CIrY2Zn (space group P4/mmm) by r2SCAN meta-GGA → shear modulus 60.5 GPa, Young's modulus 155 GPa, Poisson ratio 0.28, density 7.77 g/cm³, hydrostatic bulk modulus 111 GPa, universal anisotropy index 1.9
Ag3AuCa4 (space group Pmm2) by r2SCAN meta-GGA → shear modulus 16.5 GPa, Young's modulus 43.8 GPa, Poisson ratio 0.33, density 5.37 g/cm³, hydrostatic bulk modulus 41.1 GPa, universal anisotropy index 0.57
CuInLa (space group P-62m) by r2SCAN meta-GGA → shear modulus 30.9 GPa, Young's modulus 80.3 GPa, Poisson ratio 0.30, density 7.47 g/cm³, hydrostatic bulk modulus 65.6 GPa, universal anisotropy index 0.55
InNi6Si (space group P4/mmm) by r2SCAN meta-GGA → shear modulus 83.2 GPa, Young's modulus 219 GPa, Poisson ratio 0.32, density 8.92 g/cm³, hydrostatic bulk modulus 199 GPa, universal anisotropy index 0.90
Y4Bi2AsP (space group P2/m) by r2SCAN+rVV10 → shear modulus 45.6 GPa, Young's modulus 113 GPa, Poisson ratio 0.24, density 6.74 g/cm³, hydrostatic bulk modulus 72.8 GPa, universal anisotropy index 0.83
lead feldspar (Al2O8PbSi2) (space group C2/c) by r2SCAN meta-GGA → shear modulus 28.4 GPa, Young's modulus 75.6 GPa, Poisson ratio 0.33, density 4.12 g/cm³, hydrostatic bulk modulus 72.7 GPa, universal anisotropy index 1.9 [expt.: bulk modulus 76.4 GPa (monoclinic feldspar, single crystal, 300 K, single-crystal XRD in diamond-anvil cell); Al2O8PbSi2 (triclinic lead feldspar): density 4.093 g/cm³]
Hf2Ni2Si3 (space group Cmcm) by r2SCAN meta-GGA → shear modulus 102 GPa, Young's modulus 257 GPa, Poisson ratio 0.26, density 9.26 g/cm³, hydrostatic bulk modulus 180 GPa, universal anisotropy index 0.19
BCsLi2S3 (space group Pnma) by r2SCAN meta-GGA → shear modulus 12.3 GPa, Young's modulus 31.5 GPa, Poisson ratio 0.28, density 2.60 g/cm³, hydrostatic bulk modulus 23.5 GPa, universal anisotropy index 0.55
AsCrS3 (space group Pnma) by r2SCAN+rVV10 → shear modulus 24.3 GPa, Young's modulus 59.8 GPa, Poisson ratio 0.23, density 3.81 g/cm³, hydrostatic bulk modulus 32.0 GPa, universal anisotropy index 1.8
Ta8CN7 (space group Fm-3m) by r2SCAN meta-GGA → shear modulus 135 GPa, Young's modulus 357 GPa, Poisson ratio 0.33, density 15.1 g/cm³, hydrostatic bulk modulus 344 GPa, universal anisotropy index 2.0
Cu6S8WZr (space group F-43m) by r2SCAN meta-GGA → shear modulus 27.0 GPa, Young's modulus 66.9 GPa, Poisson ratio 0.24, density 4.56 g/cm³, hydrostatic bulk modulus 42.7 GPa, universal anisotropy index 0.70
orthorhombic perovskite F3MnNa by r2SCAN+U → shear modulus 28.7 GPa, Young's modulus 75.3 GPa, Poisson ratio 0.31, density 3.55 g/cm³, hydrostatic bulk modulus 66.1 GPa, universal anisotropy index 0.21 [expt.: density 3.508 g/cm³ (X-ray density)]
Sc2Fe3Si (space group P63/mmc) by r2SCAN meta-GGA → shear modulus 89.6 GPa, Young's modulus 217 GPa, Poisson ratio 0.21, density 5.45 g/cm³, hydrostatic bulk modulus 126 GPa, universal anisotropy index 0.14
AuNi2Si4 (space group R-3m) by r2SCAN meta-GGA → shear modulus 59.9 GPa, Young's modulus 160 GPa, Poisson ratio 0.34, density 7.23 g/cm³, hydrostatic bulk modulus 162 GPa, universal anisotropy index 1.4
AuPt2Te3 (space group P-3m1) by r2SCAN meta-GGA → shear modulus 20.5 GPa, Young's modulus 55.9 GPa, Poisson ratio 0.36, density 11.3 g/cm³, hydrostatic bulk modulus 66.1 GPa, universal anisotropy index 1.3
Ba3SrF8 (space group I4/mmm) by r2SCAN meta-GGA → shear modulus 27.4 GPa, Young's modulus 72.0 GPa, Poisson ratio 0.31, density 4.78 g/cm³, hydrostatic bulk modulus 63.9 GPa, universal anisotropy index 0.00
Li2PbGeS4 (space group I-42m) by r2SCAN meta-GGA → shear modulus 19.8 GPa, Young's modulus 51.1 GPa, Poisson ratio 0.29, density 4.18 g/cm³, hydrostatic bulk modulus 41.2 GPa, universal anisotropy index 0.48 [expt.: density 4.244 g/cm³ (tetragonal, 173 K, calculated from X-ray cell)]
Mg (space group R-3m) by r2SCAN meta-GGA → shear modulus 21.6 GPa, Young's modulus 54.7 GPa, Poisson ratio 0.27, density 1.78 g/cm³, hydrostatic bulk modulus 39.4 GPa, universal anisotropy index 0.07 [expt.: Mg (P63/mmc): shear modulus 17 GPa (approximate engineering value), Young's modulus 44.7 GPa (isotropic), Poisson's ratio 0.29 (polycrystal, 295 K); Mg (hcp, P63/mmc): density 1.7 g/cm³ (298 K), bulk modulus 36 GPa]
CO7Sc2Si (space group P-1) by r2SCAN meta-GGA → shear modulus 73.7 GPa, Young's modulus 190 GPa, Poisson ratio 0.29, density 3.62 g/cm³, hydrostatic bulk modulus 150 GPa, universal anisotropy index 0.46
C13H7Cl3O3 (space group P-1) by r2SCAN+rVV10 → shear modulus 6.7 GPa, Young's modulus 17.2 GPa, Poisson ratio 0.29, density 1.78 g/cm³, hydrostatic bulk modulus 12.3 GPa, universal anisotropy index 3.6
Cs2S4U (space group I4/mmm) by r2SCAN+rVV10 → shear modulus 11.2 GPa, Young's modulus 30.2 GPa, Poisson ratio 0.35, density 4.54 g/cm³, hydrostatic bulk modulus 31.0 GPa, universal anisotropy index 14
N4ScZr4 (space group I4/m) by r2SCAN meta-GGA → shear modulus 128 GPa, Young's modulus 318 GPa, Poisson ratio 0.24, density 6.41 g/cm³, hydrostatic bulk modulus 204 GPa, universal anisotropy index 0.06
Gd3O6Sc (space group Cmc21) by r2SCAN meta-GGA → shear modulus 61.1 GPa, Young's modulus 160 GPa, Poisson ratio 0.31, density 7.23 g/cm³, hydrostatic bulk modulus 141 GPa, universal anisotropy index 0.66
Ca2CoO6W (space group C2/m) by r2SCAN+U → shear modulus 64.9 GPa, Young's modulus 171 GPa, Poisson ratio 0.32, density 5.92 g/cm³, hydrostatic bulk modulus 152 GPa, universal anisotropy index 0.22